First-principles data

We ran HSE12 on CdLuPO [R3̄m] (on the lattice of LuZnPO) and found that its computed electronic band gap is 1.44 eV.
When Rh₂Cr [P6₃/mmc] is calculated with SCAN+rVV10, the volume is 12.8 A^3/atom.
We ran RS-DDH on BeCu2BrCl3 [Cm] (-1.6% biaxial strain in the (010) plane) and found that its computed electronic band gap is 4.88 eV.
When Nb₃ZrC₄ [Pmmm] is calculated with PET-OMat-S (machine-learned potential), the volume is 11.8 A^3/atom.
When Zn₂Zr [P6̄2m] is calculated with r²SCAN (remark: doubtful), the ρ_ph(300 K) in the ab plane is 113.6 micro-ohm cm, the ρ_ph(300 K) along c is 63.53 micro-ohm cm, the electron-phonon coupling strength λ is 0.245 and the electronic mean free path ℓ at 300 K is 7.160 nm.
We ran GGA-PBEsol on Ti3AlC [Pm-3m] (-1.2% biaxial strain in the (001) plane) and found that its frequency of the lowest Γ-point optical mode (negative values denote imaginary frequencies) is 226.0 1/cm.
When strontium carbide-I is calculated with MACE-MPA-0+D3(BJ) (machine-learned potential), the volume is 18.5 A^3/atom. Experiment gives SrC2 (I4/mmm) a volume of 19.09 Å³/atom (diffraction).
When GaSnSe3 [P-31m] is calculated with HSE06+D3(BJ), the computed electronic band gap is 0.55 eV.
We ran PBEsol+U+D3(BJ) on BiZn₂SbO₆ [R3̄] and found that its elastic stiffness coefficient c13 is 101.8 GPa, its elastic stiffness coefficient c33 is 173.4 GPa, its elastic stiffness coefficient c44 is 56.18 GPa, its Voigt-Reuss-Hill Poisson ratio ν_VRH is 0.331, its polycrystalline longitudinal sound velocity is 5.537 km s⁻¹ and its S-wave velocity of the polycrystalline material is 2.784 km s⁻¹.
When CsMg4Bi3 [P4/mmm] is calculated with PET-MAD-S 1.6 (machine-learned potential), the frequency of the lowest Γ-point optical mode (negative values denote imaginary frequencies) is 39.64 1/cm.
We ran GGA-PBEsol on In₃NAs₂ [P3m1] (+3% uniaxial strain along [0001], other dimensions held) and found that its ρλ along the c-axis is 160.6 10⁻¹⁶ Ω m², its E_strained − E_unstrained is 8.403 meV per atom and its uniaxial stress σ (positive in tension) is 3.740 GPa.
When iron diboride (FeB₂) [Pnma] (at 5 GPa) is calculated with GGA-PBEsol, the volume is 6.9 A^3/atom. Experiment gives FeB2 (P6/mmm) at ambient pressure a volume of 8.12 Å³/atom (diffraction).
We ran GGA-PBEsol on Sr2Y [R-3m] (on the lattice of Sr2Ca) (remark: doubtful) and found that its ρ_ph(300 K) in the ab plane is 195.2 micro-ohm cm, its ρ_ph(300 K) along c is 160.8 micro-ohm cm, its electron-phonon coupling strength λ is 0.563 and its electronic mean free path ℓ at 300 K is 1.474 nm.
We ran optPBE-vdW on ordered Zr₀.₅Ti₀.₅ [P3̄m1] (2 + 2 superlattice) and found that its N(E) within ~0.4 eV of E_F is 1.363 states/eV per atom.
We ran GGA-PBEsol on AlAu₆Zr [P4/mmm] and found that its frequency of the lowest Γ-point optical mode (negative values denote imaginary frequencies) is 22.00 1/cm.
When ordered BaSe₀.₂₅Te₀.₇₅ [Cmmm] (+1.6% biaxial strain in the (001) plane) is calculated with r²SCAN, the frequency of the lowest Γ-point optical mode (negative values denote imaginary frequencies) is 44.38 1/cm, the average high-frequency dielectric constant is 5.141 and the n_avg (long-wavelength limit, mean over directions) is 2.268.